Calculations on Zn<sub>3</sub>PbS<sub>4</sub> (P3m1, No. 156) (cell parameters taken from CdZn<sub>3</sub>S<sub>4</sub>) with PBEsol yield a frequency of the lowest Γ-point optical mode (negative values denote imaginary frequencies) of -36.02 cm⁻¹. Calculations on a sheet of PtZrS<sub>2</sub>Se<sub>2</sub> (biaxial strain ε<sub>∥</sub> = +0.75%) with r2SCAN (remark: doubtful) yield an ionization potential of 5.83 eV. Calculations on C11b niobium disilicide (biaxial ε<sub>∥</sub> = +0.5%, (001) plane) with PET-OMat-S (machine-learned potential) yield a mean atomic volume of 15.0 A^3/atom. As measured, unstrained NbSi2 (P6222) has a volume of 14.60 Å³/atom (diffraction). Calculations on α-rhodium(III) oxide (biaxial ε<sub>∥</sub> = +2%, (0001) plane) with PBE yield a mean atomic volume of 11.0 A^3/atom. Calculations on CuInO (P4<sub>3</sub>22, No. 95) (P = 3 GPa) with PBE yield a calculated band gap E<sub>g</sub> of 0.00 eV. With PBEsol, we obtain for CrAgTe<sub>2</sub> (P-3m1, No. 164) a mean atomic volume of 22.9 A^3/atom. Calculations on W<sub>3</sub>Ta<sub>2</sub> (Fmmm, No. 69) (+2% [100] uniaxial strain) with PBEsol yield a unit-cell edge length a of 3.244 Å, a lattice parameter b of 4.529 Å, a unit-cell parameter c of 22.46 Å, a theoretical density of 18.39 g cm⁻³, an average nearest-neighbor distance ⟨d<sub>NN</sub>⟩ of 2.741 Å and a minimum first-shell coordination distance d<sub>min</sub> of Ta of 2.782 Å. With PBEsol, we obtain for thallium bismuth selenide (TlBiSe<sub>2</sub>) (R-3m, No. 166) (biaxial ε<sub>∥</sub> = +2%, (0001) plane) a frequency of the lowest Γ-point optical mode (negative values denote imaginary frequencies) of 45.74 cm⁻¹. Calculations on Ge2HfN4 (Cc) with PBEsol yield a mean atomic volume of 11.7 A^3/atom. Calculations on Ti<sub>2</sub>HfBa<sub>3</sub>O<sub>9</sub> (P4mm, No. 99) (under uniaxial strain of -3% in the [001] direction, other dimensions fixed) with r2SCANh yield a calculated band gap E<sub>g</sub> of 2.94 eV. Calculations on Fe3Pt2Mn (P4/mmm) with PET-OMat-S (machine-learned potential) yield a formation energy from the elements of -0.11 eV/atom. Calculations on Zn6SSe4Te (P3m1) with PBEsol yield a unit-cell edge length a of 4.008 Å, a unit-cell parameter c of 19.64 Å, a theoretical density of 5.273 g cm⁻³ and an average nearest-neighbor distance ⟨d<sub>NN</sub>⟩ of 2.427 Å.